[GGA-PBEsol] orthorhombic Co1 Ir1 Mn1 (#74) (remark: not the ground state): density ρ = 12.61 g/cc, nearest-neighbor distance averaged over all atoms = 2.502 Å, a-axis length = 4.626 Å, lattice constant b = 5.086 Å, c-axis length = 6.853 Å, average Mn-site bond length (16 nearest neighbors) = 2.878 Å
[GGA-PBEsol] tetragonal In1 K1 Se2 (#115): density ρ = 3.771 g/cc, nearest-neighbor distance averaged over all atoms = 2.743 Å, a-axis length = 4.198 Å, c-axis length = 7.792 Å, average K-site bond length (4 nearest neighbors) = 3.151 Å
[GGA-PBEsol] NaH (Fm-3m), +0.5% biaxial strain in the (001) plane: density ρ = 1.435 g/cc, nearest-neighbor distance averaged over all atoms = 2.391 Å, distance from hydrogen to the closest atom in its first coordination shell = 2.391 Å, longest center-to-vertex distance in the H coordination polyhedron = 2.409 Å, relative change in the (001) interplanar spacing = -0.261 % [measured: unstrained NaH (Fm-3m): density = 1.36 g/cm³ (298 K)]
[GGA-PBE] cubic Cr1 Si1 (#221): density ρ = 5.532 g/cc, nearest-neighbor distance averaged over all atoms = 2.499 Å, a-axis length = 2.886 Å, minimum distance from Cr to any other atom = 2.499 Å [measured: Cr1 Si1 (B20, P213): density = 5.38 g/cm³]
[GGA-PBE] La7Rh3 (P63mc): density ρ = 7.180 g/cc, nearest-neighbor distance averaged over all atoms = 2.909 Å, a-axis length = 10.18 Å, c-axis length = 6.603 Å, average Rh-site bond length (6 nearest neighbors) = 2.976 Å [measured: a = 10.145, c = 6.434 Å (D10_2 type, X-ray diffraction)]
[LDA] AuGaSeTe (I212121): density ρ = 7.558 g/cc, nearest-neighbor distance averaged over all atoms = 2.517 Å, a-axis length = 5.951 Å, lattice constant b = 5.997 Å, c-axis length = 11.65 Å, average Au-site bond length (4 nearest neighbors) = 2.613 Å
[GGA-PBEsol] Au3Li (Pm-3m): density ρ = 15.41 g/cc, nearest-neighbor distance averaged over all atoms = 2.835 Å, a-axis length = 4.009 Å, average Li-site bond length (12 nearest neighbors) = 2.835 Å [measured: a = 3.973 Å (diffraction)]
[r²SCAN] PbCaHf2O6 (P4/mmm): density ρ = 8.400 g/cc, nearest-neighbor distance averaged over all atoms = 2.212 Å, a-axis length = 4.105 Å, average Hf-site bond length (6 nearest neighbors) = 2.053 Å
[GGA-PBEsol] rhombohedral Al2 Cu2 Ni1 (#160): density ρ = 6.347 g/cc, nearest-neighbor distance averaged over all atoms = 2.504 Å, a-axis length = 2.684 Å, c-axis length = 30.16 Å, average Ni-site bond length (12 nearest neighbors) = 2.577 Å
[GGA-PBE] hexagonal Ge3 P4 (#176): density ρ = 3.359 g/cc, nearest-neighbor distance averaged over all atoms = 2.364 Å, a-axis length = 10.04 Å, c-axis length = 3.871 Å, average P-site bond length (3 nearest neighbors) = 2.379 Å
[GGA-PBEsol] rhombohedral Cl3 Cs1 Ge1 (#160): density ρ = 3.578 g/cc, nearest-neighbor distance averaged over all atoms = 2.699 Å, a-axis length = 7.412 Å, c-axis length = 9.126 Å, average Cl-site bond length (2 nearest neighbors) = 2.627 Å [measured: Cl3 Cs1 Ge1 (hexagonal): density = 3.15 g/cm³ (298 K)]
[GGA-PBEsol] Al4PAs2Sb (Cm): density ρ = 3.602 g/cc, nearest-neighbor distance averaged over all atoms = 2.437 Å, a-axis length = 13.46 Å, lattice constant b = 4.061 Å, c-axis length = 7.031 Å, conventional unit cell angle β = 100.0 deg
[GGA-PBE] rhombohedral ordered Sc₀.₈Ga₀.₂N (#166): density ρ = 4.747 g/cc, nearest-neighbor distance averaged over all atoms = 2.230 Å, a-axis length = 3.175 Å, c-axis length = 38.41 Å, average Ga-site bond length (6 nearest neighbors) = 2.189 Å
[GGA-PBE] tetragonal Hf1 O4 Sn1 (#113): density ρ = 7.879 g/cc, nearest-neighbor distance averaged over all atoms = 2.090 Å, a-axis length = 4.845 Å, c-axis length = 6.485 Å, average Sn-site bond length (6 nearest neighbors) = 2.100 Å
[GGA-PBE] FePdB2 (Amm2): density ρ = 8.195 g/cc, nearest-neighbor distance averaged over all atoms = 1.993 Å, a-axis length = 3.057 Å, lattice constant b = 3.070 Å, c-axis length = 7.940 Å, average Pd-site bond length (7 nearest neighbors) = 2.299 Å
[GGA-PBE] rhombohedral Dy1 Na1 S2 (#166): density ρ = 4.505 g/cc, nearest-neighbor distance averaged over all atoms = 2.801 Å, a-axis length = 3.989 Å, c-axis length = 20.03 Å, average Na-site bond length (6 nearest neighbors) = 2.939 Å [measured: a = 3.978, c = 19.92 Å (α-NaFeO2 type, X-ray diffraction)]
[GGA-PBEsol] HfNbO4 (P-4m2): density ρ = 8.810 g/cc, nearest-neighbor distance averaged over all atoms = 2.048 Å, a-axis length = 3.542 Å, c-axis length = 5.038 Å, average Nb-site bond length (4 nearest neighbors) = 2.038 Å
[r²SCAN] rhombohedral Al1 Sb1 (#166), P = 2 GPa: density ρ = 5.647 g/cc, (V − V0)/V0 = -3.172 % [measured: Al1 Sb1 (F-43m) at ambient pressure: density = 4218 kg/m³ (298 K)]
[GGA-PBEsol] orthorhombic Al1 Fe1 Ni1 Rh1 (#47): density ρ = 8.250 g/cc, nearest-neighbor distance averaged over all atoms = 2.530 Å, a-axis length = 3.319 Å, lattice constant b = 3.820 Å, c-axis length = 3.880 Å, average Ni-site bond length (12 nearest neighbors) = 2.602 Å
[PBE+D3(BJ)] Ge2S3Te (P3m1): density ρ = 4.844 g/cc, nearest-neighbor distance averaged over all atoms = 2.518 Å, a-axis length = 3.430 Å, c-axis length = 12.41 Å, average Ge-site bond length (6 nearest neighbors) = 2.574 Å
[GGA-PBEsol] Mg5ZnSe6 (C2/m): density ρ = 4.589 g/cc, nearest-neighbor distance averaged over all atoms = 2.695 Å, a-axis length = 19.91 Å, lattice constant b = 3.833 Å, c-axis length = 6.643 Å, conventional unit cell angle β = 109.4 deg
[r²SCAN] monoclinic Ga6 Lu1 N8 Sc1 (#12): density ρ = 7.552 g/cc, nearest-neighbor distance averaged over all atoms = 2.058 Å, a-axis length = 9.472 Å, lattice constant b = 4.446 Å, c-axis length = 8.862 Å, conventional unit cell angle β = 117.9 deg
[LDA] PdAu2Al2Sb (P-4m2): density ρ = 9.622 g/cc, nearest-neighbor distance averaged over all atoms = 2.664 Å, a-axis length = 4.301 Å, c-axis length = 6.307 Å, average Al-site bond length (4 nearest neighbors) = 2.667 Å
[GGA-PBEsol] tetragonal Hf1 O2 (#87): density ρ = 8.394 g/cc, nearest-neighbor distance averaged over all atoms = 1.973 Å, a-axis length = 9.170 Å, c-axis length = 3.961 Å, average Hf-site bond length (4 nearest neighbors) = 2.006 Å [measured: Hf1 O2 (phase not stated): density = 10.108 g/cm³ (X-ray diffraction)]
[GGA-PBEsol] cubic Al1 C1 Mn3 (#221): density ρ = 6.368 g/cc, nearest-neighbor distance averaged over all atoms = 2.036 Å, a-axis length = 3.760 Å, average Mn-site bond length (2 nearest neighbors) = 1.880 Å [measured: a = 3.872 Å (E2_1)]
[GGA-PBEsol] rhombohedral Co8 Mo1 Ti3 (#160): density ρ = 8.445 g/cc, nearest-neighbor distance averaged over all atoms = 2.433 Å, a-axis length = 4.624 Å, c-axis length = 22.65 Å, average Mo-site bond length (16 nearest neighbors) = 2.735 Å
[GGA-PBEsol] monoclinic ordered Mg₀.₂₅Zn₀.₇₅Te (#8): density ρ = 5.202 g/cc, nearest-neighbor distance averaged over all atoms = 2.644 Å, a-axis length = 16.15 Å, lattice constant b = 4.334 Å, c-axis length = 7.527 Å, conventional unit cell angle β = 117.7 deg
[GGA-PBE] rhombohedral Cl2 P2 Sc1 Ta1 (#166): density ρ = 5.215 g/cc, nearest-neighbor distance averaged over all atoms = 2.558 Å, a-axis length = 4.752 Å, c-axis length = 17.52 Å, average Sc-site bond length (8 nearest neighbors) = 2.765 Å
[GGA-PBEsol] monoclinic ordered Ta₀.₅Nb₀.₅C (#12), C2/m atomic arrangement: density ρ = 11.27 g/cc, nearest-neighbor distance averaged over all atoms = 2.218 Å, a-axis length = 16.33 Å, lattice constant b = 3.140 Å, c-axis length = 5.446 Å, conventional unit cell angle β = 109.4 deg
[LDA] InAu3Se2 (Pmmm): density ρ = 10.17 g/cc, nearest-neighbor distance averaged over all atoms = 2.599 Å, a-axis length = 3.691 Å, lattice constant b = 5.298 Å, c-axis length = 7.210 Å, mean radius of the first coordination shell around the gold site = 2.593 Å
[GGA-PBE] rhombohedral C2 Mo1 Ti1 (#166): density ρ = 6.812 g/cc, nearest-neighbor distance averaged over all atoms = 2.166 Å, a-axis length = 3.060 Å, c-axis length = 15.14 Å, average Mo-site bond length (6 nearest neighbors) = 2.180 Å
[GGA-PBEsol] TiSiO4 (F-43m): density ρ = 1.880 g/cc, nearest-neighbor distance averaged over all atoms = 1.655 Å